gallium(II) sulfide, two-dimensional structure
functional: PBEsol
lattice constant a: 3.594 Å
height between the outermost atoms: 4.641 Å

PtSSe (space group No. 156)
functional: rev-vdW-DF2
lattice constant a: 3.687 Å
lattice constant c: 4.894 Å
density: 8.823 g/cm³
mean distance to the nearest neighbour: 2.463 Å
mean spacing of the layers: 4.894 Å

ordered Mg₀.₇₅Zn₀.₂₅O (space group No. 123), Al dopant on a Zn site, substitution level 1/4
functional: PBE
lattice constant a: 3.034 Å
lattice constant c: 8.528 Å
mean distance from the doped site to its 6 nearest neighbours: 1.975 Å
change in volume per atom: 0.703 %

PbCdTe2 (space group R3m)
functional: r²SCAN+D3(BJ)
lattice constant a: 4.543 Å
lattice constant c: 25.68 Å
density: 6.237 g/cm³
mean distance to the nearest neighbour: 2.881 Å
mean spacing of the layers: 8.561 Å

tetradymite-type Sb₂SeTe₂
functional: PBE+D3(BJ)
lattice constant a: 4.190 Å
lattice constant c: 29.23 Å
experiment: a = 4.188, c = 29.937 Å (302 K, diffraction)

Zr₂CoNiSi₄ (space group No. 6)
functional: PBEsol
lattice constant a: 5.186 Å
lattice constant b: 3.692 Å
lattice constant c: 6.108 Å
β of the conventional cell: 92.20 °

Ga5PAs4 (space group Cm)
functional: r²SCAN
lattice constant a: 13.19 Å
lattice constant b: 3.977 Å
lattice constant c: 9.735 Å

Ga₄Al₂As₅N (space group No. 6)
functional: r²SCAN
lattice constant a: 6.697 Å
lattice constant b: 3.859 Å
lattice constant c: 9.430 Å

ordered Ga₀.₅Al₁.₅O₃ (space group No. 148)
functional: PBEsol
lattice constant a: 4.848 Å
lattice constant c: 13.91 Å
density: 4.342 g/cm³
mean distance to the nearest neighbour: 1.866 Å
shortest distance between two atoms: 1.842 Å

ordered Sn₀.₃₇₅Ge₀.₆₂₅ (space group No. 146)
functional: r²SCAN
lattice constant a: 10.35 Å
lattice constant c: 6.467 Å
density: 5.977 g/cm³
mean distance to the nearest neighbour: 2.569 Å
mean distance from Ge to its 4 nearest neighbours: 2.604 Å

TiNbC2 (space group P4/mmm)
functional: PBEsol
lattice constant a: 3.102 Å
lattice constant c: 4.364 Å

GaAlPSb (space group R3m)
functional: PBEsol
lattice constant a: 4.087 Å
lattice constant c: 20.44 Å

InYAl₂N₄ (space group No. 111)
functional: PBEsol
lattice constant a: 4.676 Å
lattice constant c: 4.863 Å

Al₃N₂P (space group No. 156)
functional: PBE
lattice constant a: 3.353 Å
lattice constant c: 16.64 Å

Re₂N (space group No. 194), O dopant on a N site, substitution level 1/8
functional: PBEsol
lattice constant a: 2.826 Å
lattice constant c: 9.924 Å
mean distance from the doped site to its 6 nearest neighbours: 2.249 Å
change in volume per atom: 0.877 %

Sn2CGe (space group P3m1)
functional: PBE
lattice constant a: 3.949 Å
lattice constant c: 6.724 Å
density: 5.891 g/cm³
mean distance to the nearest neighbour: 2.348 Å
shortest distance between two atoms: 2.230 Å